DFT results

| compound | symmetry | case | experiment | method | remark | result |
|---|---|---|---|---|---|---|
| rhombohedral CsScTe2 | R-3m, no. 166 | - | - | LDA | - | lowest optical-branch frequency at the BZ center (negative for an imaginary mode) 58.84 cm⁻¹ |
| hexagonal MgGeO2 | P6_3mc, no. 186 | - | - | rVV10 | - | formation energy per atom -1.83 eV/atom |
| orthorhombic ordered Hf0.5Zr0.5O2 | Pmn2_1, no. 31 | - | - | AM05 | - | calculated VBM–CBM gap 3.07 eV |
| tetragonal Na2CuAsSe4 | I-42m, no. 121 | on the lattice of Na2CuAsS4 | - | r2SCAN+SOC | - | calculated VBM–CBM gap 0.59 eV |
| orthorhombic Ta2WVC4 | Cmmm, no. 65 | - | - | PBEsol | - | average volume per atom 10.3 A^3/atom |
| rhombohedral InGa3P3Sb | R3m, no. 160 | - | - | HISS | - | calculated smallest direct gap 0.729 eV; hole effective mass (harmonic mean over directions) 0.198 m_e |
| hexagonal CaRh3SnGe | P-6m2, no. 187 | - | - | rev-vdW-DF2 | doubtful | density of electronic states g(E) within roughly 0.4 eV on either side of the Fermi level 0.527 states/eV per atom |
| rhombohedral HfZrGeP | R3m, no. 160 | - | - | PET-OMat-S (machine-learned potential) | - | formation energy per atom -0.95 eV/atom |
| tetragonal Cs2HgGeSe4 | I-42m, no. 121 | -1.2% uniaxial strain along [110] | - | r2SCAN+rVV10+SOC | - | average volume per atom 31.7 A^3/atom |
| rhombohedral LiHgN | R3m, no. 160 | - | - | PET-OMat-S (machine-learned potential) | - | lowest optical-branch frequency at the BZ center (negative for an imaginary mode) 19.91 cm⁻¹ |
| tetragonal Li2CdSnS4 | I-42m, no. 121 | +1.5% biaxial strain in the (001) plane | - | r2SCAN+D3(BJ) | - | orientationally averaged electronic relative permittivity ε_r,∞ 4.730; polarization-averaged long-wavelength refractive index 2.175; extraordinary minus ordinary refractive index -0.101 |
| tetragonal Mo3In | P4/mmm, no. 123 | - | - | PET-MAD-S 1.6 (machine-learned potential) | doubtful: it relaxed to a cell whose proportions differ from the given one's by over 8% | formation energy per atom 0.27 eV/atom |
| tetragonal SrPb2SnTe4 | P4/mmm, no. 123 | - | - | HSE06 | - | CBM effective mass 0.14 m_e |
| orthorhombic GeHfO4 | Cmmm, no. 65 | - | - | PBEsol | - | CBM effective mass 0.34 m_e |
| cubic Rh2CuPb | Fm-3m, no. 225 | - | - | HSE06 | - | lowest optical-branch frequency at the BZ center (negative for an imaginary mode) 160.4 cm⁻¹ |
| trigonal ScGe2BiSe5 | P3m1, no. 156 | - | - | TASK | - | calculated VBM–CBM gap 0.00 eV |
| hexagonal BaNi3Ga2 | P6/mmm, no. 191 | - | - | r2SCAN | - | formation energy per atom -0.29 eV/atom |
| orthorhombic GaInNAs | Pmn2_1, no. 31 | - | - | MS1 | - | average volume per atom 19.0 A^3/atom |
| trigonal SrMg5P4 | P-3m1, no. 164 | - | - | r2SCAN | - | lowest optical-branch frequency at the BZ center (negative for an imaginary mode) 87.14 cm⁻¹; κ_l,avg (300 K) 2.449 W/m-K; lattice contribution to the thermal conductivity normal to the c axis at 300 K 2.522 W/m-K; phonon thermal conductivity along the c-axis at 300 K 2.303 W/m-K; κ_l,avg (300 K, no isotope scattering) 2.471 W/m-K |
| tetragonal PdAg3 | I4/mmm, no. 139 | - | - | r2SCAN | - | intrinsic resistivity at 300 K 1.7 uOhm cm |
| Cr3Si-type V3Ge | - | -1.5% uniaxial strain along [001] | unstrained V3Ge (Pm-3n): volume 13.69 Å³/atom (diffraction) | PET-OMAD-S (machine-learned potential) | - | average volume per atom 12.9 A^3/atom |
| orthorhombic Na2CdCl4 | Cmmm, no. 65 | on the lattice of Na2MgCl4 | - | LDA | - | calculated VBM–CBM gap 4.05 eV |
| rhombohedral Ga7P5As2 | R3m, no. 160 | - | - | r2SCAN | - | formation energy per atom -0.50 eV/atom |
| tetragonal Mg2Pd | I4/mcm, no. 140 | - | - | r2SCAN | - | density 4.563 g/cm³; average nearest-neighbor distance 2.720 angstrom; a-axis lattice constant 6.318 angstrom; c-axis length 5.652 angstrom; avg. NN distance at the Pd site (10 neighbors) 2.742 angstrom |